Calculated properties

* Mg3Zr4 (P63/m): r2SCAN lattice constant a 8.563 Å, lattice constant c 5.005 Å, density 4.575 g/cm³, mean distance to the nearest neighbour 3.113 Å, shortest distance between two atoms 3.111 Å
* 3R-LaCuO2, In substituting for Cu, substituted fraction x = 1/8: r2SCAN lattice constant a 3.853 Å, lattice constant c 17.02 Å, mean distance from the doped site to its 2 nearest neighbours 2.155 Å, change in volume per atom 0.754 %
* SrB2C2 (I4/mcm): HSE06 lattice constant a 5.384 Å, lattice constant c 8.164 Å, density 3.740 g/cm³, mean distance to the nearest neighbour 1.806 Å, mean distance from Sr to its 16 nearest neighbours 2.896 Å
* Fe3Ir (Fm-3m), Al substituting for Fe (next to 8 Fe), substituted fraction x = 1/24: r2SCAN lattice constant a 5.891 Å, mean distance from the doped site to its 8 nearest neighbours 2.596 Å, change in volume per atom 0.538 %
* Ba3IrC3N3 (P63/m): r2SCAN lattice constant a 9.264 Å, lattice constant c 5.794 Å, density 5.261 g/cm³, mean distance to the nearest neighbour 1.753 Å, shortest distance between two atoms 1.231 Å; vs lab value: a = 9.228, c = 5.788 Å (293 K, neutron powder diffraction)
* ilmenite nickel(II) titanate (R-3), Rh substituting for Ni, substituted fraction x = 1/8: r2SCAN (remark: not the ground state) lattice constant a 5.036 Å, lattice constant c 13.77 Å, change in volume per atom 0.770 %
* Sr3Ga3Si2SbO14 (P321), Pb substituting for Ga, 1 in 6: HSE06 lattice constant a 8.393 Å, lattice constant c 5.174 Å, mean distance from the doped site to its 4 nearest neighbours 2.172 Å, change in volume per atom 3.735 %
* IrSn4 (C2/m): r2SCAN lattice constant a 8.974 Å, lattice constant b 8.974 Å, lattice constant c 5.769 Å
* indium vanadate-V, Te substituting for In, substituted fraction x = 1/4: r2SCAN lattice constant a 4.784 Å, lattice constant b 5.619 Å, lattice constant c 5.046 Å, mean distance from the doped site to its 6 nearest neighbours 2.226 Å, change in volume per atom 2.786 %
* chalcopyrite copper gallium disulfide (I-42d), Fe substituting for Ga, substituted fraction x = 1/8: r2SCAN lattice constant a 5.315 Å, lattice constant c 10.52 Å, mean distance from the doped site to its 4 nearest neighbours 2.289 Å, change in volume per atom -0.110 %
* Sb4O5Br2 (P21/c): r2SCAN lattice constant a 6.730 Å, lattice constant b 5.201 Å, lattice constant c 13.47 Å, β of the conventional cell 98.58 °; vs lab value: a = 6.607, b = 5.143, c = 13.47 Å (single crystal, 293 K, single-crystal X-ray diffraction, on the paper's own axes)
* Y2Ni2O7 (Fd-3m): r2SCAN lattice constant a 9.808 Å
* V3Cr5 (Cmmm): r2SCAN lattice constant a 5.761 Å, lattice constant b 8.134 Å, lattice constant c 4.069 Å
* Zr2TiGeO8 (Imm2): HSE06 lattice constant a 6.607 Å, lattice constant b 6.624 Å, lattice constant c 6.178 Å, density 5.294 g/cm³, mean distance to the nearest neighbour 1.932 Å, shortest distance between two atoms 1.868 Å
* BaGaSnSb3 (P21/m): r2SCAN lattice constant a 9.239 Å, lattice constant b 4.515 Å, lattice constant c 9.717 Å, density 5.691 g/cm³, mean distance to the nearest neighbour 2.925 Å, β of the conventional cell 95.87 °
* LiScTi2O6 (Pmc21), Zn substituting for Li, 1 in 4: r2SCAN lattice constant a 7.494 Å, lattice constant b 5.097 Å, lattice constant c 5.362 Å, mean distance from the doped site to its 4 nearest neighbours 1.984 Å, change in volume per atom 0.890 %